Calculated properties

- Ga4PN3 (P-43m, no. 215): r2SCAN+D4 mixing energy relative to GaP and GaN in the F-43m structure 219.0 meV/atom
- fcc Ir (Fm-3m), +3% biaxial strain in the (001) plane, other dimensions held: GFN1-xTB (tight binding) E_strain 39.23 meV/atom, average in-plane stress (tensile positive) 12.36 GPa
- alpha-quartz SiO2, biaxially strained by +2.4% in the (0001) plane, cell otherwise fixed: HSE06@PBE calculated minimum vertical band gap 7.846 eV; vs experiment: unstrained SiO2 (P42/mnm): optical gap 8.75 eV (single crystal, 290 K, optical absorption threshold)
- 3C-SiC (F-43m), at 10 GPa: PW91 orientationally averaged effective hole mass (harmonic average) 0.518 m0; vs experiment: SiC (3C, F-43m) at ambient pressure: hole mass 0.45 m_e
- rock salt RbCl (Fm-3m, no. 225): PBEsol lattice constant a 6.546 Å, crystal density 2.863 g/cm3, mean distance to the closest neighbouring atom 3.273 Å; vs experiment: a = 6.51 Å (fcc, 0 K, extrapolated from room temperature to static limit, zero-point motion removed), density 2.76 g/cm³ (cubic, 298 K)
- LiF: HSE06@PBE calculated E_gap 11.42 eV; vs experiment: band gap 13.7 eV (rock salt, mostly low-temperature values)
- IrPtNiAl3 (P4mm, no. 99): PBE (remark: doubtful: it includes the strain energy of another functional's geometry) formation enthalpy -0.81 eV/atom
- InAlNSb (R3m, no. 160): PBE+D3(BJ) formation enthalpy 0.01 eV/atom
- RuNiSi4 (P4/mmm, no. 123): PBEsol crystal density 5.429 g/cm3, mean distance to the closest neighbouring atom 2.354 Å, lattice constant a 3.840 Å, c 5.643 Å, mean bond length between the Ru site and its 8 nearest neighbours 2.428 Å
- Janus SnSSe (P3m1, no. 156), (0001)-plane biaxial strain: +3%: SevenNet-l3i5+D3(BJ) (machine-learned potential) average volume per atom 25.0 Å³ per atom
- rock-salt KBr (Fm-3m): PBEsol Voigt–Reuss–Hill shear modulus 8.16 GPa, Hill Young's modulus EH 20.82 GPa, elastic tensor component C11 36.98 GPa, elastic tensor component C12 4.81 GPa, elastic tensor component C44 4.98 GPa, maximum zone-centre phonon frequency ω_max of the modelled cell 122.8 1/cm; vs experiment: shear modulus 7.9 GPa (rock salt, single crystal, 300 K, Hill average of single-crystal constants, ultrasonic pulse), Young's modulus 26.9 GPa (cubic, single crystal), C11 33.3 GPa (single crystal, 298 K), C12 5.8 GPa (NaCl type, single crystal, 298 K, adiabatic), C44 5.1 GPa (cubic, single crystal, 298 K)
- CdTe, 3 GPa: PBEsol (remark: doubtful) average high-frequency dielectric constant 9.035, mean long-wavelength refractive index 3.006; vs experiment: CdTe (F-43m) at ambient pressure: refractive index 2.74 (at 1550 nm); CdTe (zincblende, F-43m) at ambient pressure: electronic permittivity 7.2 (300 K)
- InSc2N3 (P3m1): PET-OMAD-S (machine-learned potential) (remark: without LO-TO splitting) maximum zone-center phonon frequency (no LO-TO splitting) 632 1/cm
- Rb3W (Fm-3m): r2SCAN (remark: doubtful: it includes the strain energy of another functional's geometry) formation enthalpy 2.08 eV/atom
- BaAlSiH (P3m1, no. 156), -1.6% [0001] uniaxial strain: LDA calculated minimum vertical band gap 1.142 eV
- K2PtBr4 (P4/mmm, no. 123): PBEsol formation enthalpy -1.23 eV/atom; vs experiment: formation enthalpy -923.4 kJ/mol, or -1.367 eV/atom
- rock salt BaSe, -3% [111] uniaxial strain: LDA+SOC calculated E_gap 1.51 eV; vs experiment: unstrained BaSe (Fm-3m): band gap 3.6 eV
- CaPd2As2 (I4/mmm, no. 139): PBEsol lowest q = 0 optical phonon frequency ν_opt (minus sign if imaginary) 45.09 1/cm
- CdSe (P63/mmc): PBEsol average volume per atom 22.7 Å³ per atom; vs experiment: CdSe (P63mc): volume 28.05 Å³/atom (diffraction)
- W3Nb2 (I4/mmm, no. 139): AM05 D(E) averaged from about 0.2 eV below to about 0.2 eV above EF 0.507 states/eV per atom
- CrB-type NbB: PBE D(E) averaged from about 0.2 eV below to about 0.2 eV above EF 0.243 states/eV per atom, mean carrier speed at the Fermi energy 5.619 10⁵ m/s
- Al, +2% [001] uniaxial strain: PBEsol crystal density 2.748 g/cm3, mean distance to the closest neighbouring atom 2.822 Å, minimum distance from Al to its nearest neighbors 2.822 Å, d_max from Al to its first coordination shell 2.859 Å, average strain perpendicular to the loading direction -0.564 %; vs experiment: unstrained Al (fcc, Fm-3m): density 2.7 g/cm³
- β1-Ni3Si, 6 GPa: PET-MAD-S 1.6 (machine-learned potential) average volume per atom 10.1 Å³ per atom
- PtS (P42/mmc, no. 131), biaxially strained by -3% in the (001) plane, cell otherwise fixed: HSE06 calculated minimum vertical band gap 1.749 eV; vs experiment: unstrained PtS (P42/mmc): optical gap 0.8 eV (300 K, direct)